Computed values

We ran PBEsol on PbHg2BeTe4 (R3m, rhombohedral) and found that its average volume per atom is 33.6 Å^3/atom. In experiments on C5H5Br2N (Pca21) at ambient pressure, the volume is 13.58 Å³/atom (297 K, diffraction). We ran r2SCAN+rVV10 on C5H5Br2N (Pca21, orthorhombic) (at 1.5 gigapascals) and found that its average volume per atom is 11.9 Å^3/atom.